Computed values

r2SCAN predicts that MgBeZn4S6 in P3m1 has an effective mass of electrons of 0.23 m0.
PBEsol gives Ca2LaBiO6 in C2/m a heat of formation of -2.4 eV atom⁻¹.
r2SCAN+D3(BJ) gives rhombohedral Ti2CO in #160 an atomic volume of 10 Å³/atom.
As measured, MgO (Fm-3m) has a density of 3.5 g/cm³ (theoretical density). PBEsol predicts that zinc-blende MgO has a cell length a of 4.572 Å, a density ρ of 2.802 g/cm3, a nearest-neighbor distance averaged over all atoms of 1.980 Å and a Mg–neighbour distance averaged over the 4 closest atoms of 1.980 Å.
PBEsol predicts that rhombohedral ScAgSSe in #166 has a Hill-averaged shear modulus G_H of 13.44 GPa, an isotropic Young's modulus in the Voigt–Reuss–Hill (VRH) scheme of 38.11 GPa, an elastic stiffness c11 of 89.98 GPa, an elastic stiffness c12 of 80.89 GPa and an elastic stiffness c13 of 61.17 GPa.
Measurements on MgTiO3 (R-3) find a bulk modulus of 161 GPa (single crystal, high-pressure single-crystal X-ray diffraction). rigid-ion Morse (force field) gives MgTiO3 in Cmc21 a B_0 of 180 GPa.
In the lab, unstrained GaSe (P63/mmc) shows a volume of 24.13 Å³/atom (diffraction). rVV10 predicts that 3R-GaSe (-2% axial strain in the [1-100] direction) has an atomic volume of 25 Å³/atom.
PET-OMat-S (machine-learned potential) gives monoclinic Cd6S3SeTe2 in #12 (remark: without LO-TO splitting) a highest-frequency Γ mode without LO–TO splitting of 203 cm^-1.
r2SCAN+D3(BJ)-ATM gives TiPd2Cd in P4/mmm (on the lattice of TiPd2In) a calculated band-gap energy of 0.0 eV.
r2SCAN+D3(BJ) gives monoclinic Sn2PtS4Se2 in #12 (remark: without LO-TO splitting) a highest-frequency Γ mode without LO–TO splitting of 326 cm^-1.
PET-MAD-S 1.6 (machine-learned potential) gives tetragonal SrWO4 (+0.8% axial strain in the [110] direction) an atomic volume of 15 Å³/atom.
PBEsol predicts that tetragonal Au2CdSiSe4 in #121 (remark: without LO-TO splitting) has a highest-frequency Γ mode without LO–TO splitting of 376 cm^-1.
PET-OMAD-S (machine-learned potential) gives monoclinic In2BiSbSe4 in #10 (biaxially strained by +1.6% in the (001) plane, cell otherwise fixed) a lowest optical phonon frequency at Γ (imaginary shown as negative) of 26.62 cm^-1.
r2SCAN gives orthorhombic ordered ZnS0.25Se0.5Te0.25 in #25 a density ρ of 5.165 g/cm3, a nearest-neighbor distance averaged over all atoms of 2.448 Å, a cell length a of 4.047 Å, a lattice parameter b of 4.048 Å, a c lattice constant of 11.36 Å and a mean bond length between the Zn site and its 4 nearest neighbours of 2.475 Å.
vdW-DF3-opt1 gives NiAs-type NbS in #194 (-1.5% equibiaxial strain in (10-10)) a DOS within ~0.2 eV of E_F of 0.633 states/eV per atom, a Fermi velocity averaged over the Fermi surface of 5.319 10⁵ m/s, an energy relative to the unstrained structure of 5.940 meV/atom and an average in-plane stress (tensile positive) of -4.556 GPa.
r2SCAN predicts that TiNiSb in F-43m has a ρ(300 K) of 51 uOhm cm.
HSE06 gives orthorhombic Cr2InB2 in #65 a heat of formation of 0.3 eV atom⁻¹.
Measurements on SnO2 (P42/mnm) find a band gap of 3.5 eV (n-type electrode). WC predicts that cassiterite (SnO2) (+1.2% axial strain in the [001] direction) has a calculated band-gap energy of 0.8 eV.
PBEsol predicts that rhombohedral CaLa2TiO6 in #146 (remark: doubtful; without LO-TO splitting) has a highest-frequency Γ mode without LO–TO splitting of 675 cm^-1.
PBEsol gives tetragonal ordered Ta1.5Nb0.5Re in #123 an elastic stiffness c33 of 414.9 GPa, an elastic stiffness c44 of 117.6 GPa, a ν_H of 0.296, a longitudinal acoustic velocity (polycrystalline average) of 4.999 km s⁻¹, an isotropic aggregate V_S of 2.689 km s⁻¹ and a θ_D from elastic constants of 351.5 K.
PET-OMAD-S+D3(BJ) (machine-learned potential) predicts that tetragonal RbLiZnSe2 in #119 has an elastic stiffness c44 of 21.00 GPa, a ν_H of 0.232, a longitudinal acoustic velocity (polycrystalline average) of 3.663 km s⁻¹, an isotropic aggregate V_S of 2.165 km s⁻¹ and a θ_D from elastic constants of 254.9 K.
rev-vdW-DF2 predicts that HfRh6Ga in P4/mmm has a DOS within ~0.2 eV of E_F of 0.847 states/eV per atom.
MACE-MPA-0 (machine-learned potential) predicts that tetragonal Mg2ZrPt3 in #123 has a heat of formation of -0.9 eV atom⁻¹.
In the lab, PtGe2 (Pnnm) shows a band gap of 0 eV (metallic, no gap). r2SCAN-L gives orthorhombic PtGe2 in #58 a calculated band-gap energy of 0.0 eV.
r2SCAN gives monoclinic K2HfCl2I4 in #12 (+2.4% [001] uniaxial strain, lateral dimensions fixed) an energy relative to the unstrained structure of 1.536 meV/atom and a uniaxial tensile stress (negative in compression) of 0.511 GPa.
PBEsol predicts that Ti2VMo2 in R-3m has a lowest optical phonon frequency at Γ (imaginary shown as negative) of 180.4 cm^-1.
r2SCAN predicts that Hf2TiCN2 in Imm2 has an electron-phonon interaction constant lambda of 0.533 and an electronic mean free path ℓ at 300 K of 6.053 nm.
PET-OMAD-S (machine-learned potential) predicts that MgAg2SiS4 in P-42m has a Hill-averaged shear modulus G_H of 19.43 GPa, an isotropic Young's modulus in the Voigt–Reuss–Hill (VRH) scheme of 52.95 GPa, an elastic stiffness c11 of 82.71 GPa, an elastic stiffness c12 of 55.97 GPa, an elastic stiffness c13 of 54.64 GPa and an elastic stiffness c33 of 81.90 GPa.
DD-r2SCANH predicts that orthorhombic SrSnO2 in #59 has a calculated smallest valence-to-conduction band gap at the same k-point of 2.544 eV.
PBEsol predicts that rhombohedral ordered Cd0.6Hg0.4Se in #160 has an atomic volume of 28 Å³/atom.
PET-MAD-S 1.6 (machine-learned potential) gives triclinic ZnCd2Al2Te6 in #1 a Hill-averaged shear modulus G_H of 15.92 GPa, an isotropic Young's modulus in the Voigt–Reuss–Hill (VRH) scheme of 40.71 GPa, a ν_H of 0.279, a longitudinal acoustic velocity (polycrystalline average) of 3.194 km s⁻¹, an isotropic aggregate V_S of 1.768 km s⁻¹ and a θ_D from elastic constants of 183.0 K.
LDA predicts that orthorhombic MoC in #63 (under 8 GPa) has an atomic volume of 10 Å³/atom.